First-principles data

formula; symmetry; system; theory; bulk modulus [GPa]; observed
aluminate sodalite Ca4Al6WO16; I-43m, No. 217; -; revTPSS; 84; Ca4Al6WO16 (sodalite type): bulk modulus = 59 GPa
C; Fd-3m; -; r2SCANh; 462; bulk modulus = 442 GPa (diamond, isothermal)
crednerite (CuMnO2); -; -; HSEsol, Reuss's bound, as under hydrostatic pressure; 118; bulk modulus = 116 GPa (monoclinic distorted delafossite, powder, synchrotron XRD in diamond anvil cell)
rock-salt CaTe; Fm-3m; -; HSE06+D3; 45; bulk modulus = 41.8 GPa (high-pressure X-ray diffraction)
O4 P1 Tb1; I41/amd, No. 141; -; r2SCAN+rVV10, under hydrostatic pressure; 157; -
alpha-WC; -; -; LAK; 395; bulk modulus = 383.8 GPa (polycrystal, ultrasonic velocities to 14 GPa)
CeCoIn5; P4/mmm; -; AM05; 78; bulk modulus = 78.2 GPa (tetragonal HoCoGa5 type, powder, 295 K, high-pressure x-ray diffraction)
perovskite NdScO3; -; -; r2SCAN+rVV10; 178; -
rock-salt SmTe; Fm-3m, No. 225; explicit 4f valence electrons; LDA+U; 40; bulk modulus = 40 GPa (298 K)
cubic Hf3N4; I-43d, No. 220; -; BEEF-vdW; 206; bulk modulus = 227 GPa (cubic (c-Hf3N4))
aluminum titanium nitride (AlTi4N3); P63/mmc, No. 194; -; PET-OMat, Reuss's bound at 300 K, on a structure that the potential relaxed and DFT didn't; 182; bulk modulus = 216 GPa (MAX phase)
dwornikite (NiSO4·H2O); -; -; B3LYP, Reuss's bound, as under hydrostatic pressure; 57; bulk modulus = 63.4 GPa (single crystal, single-crystal XRD in a diamond-anvil cell to 2.3 GPa)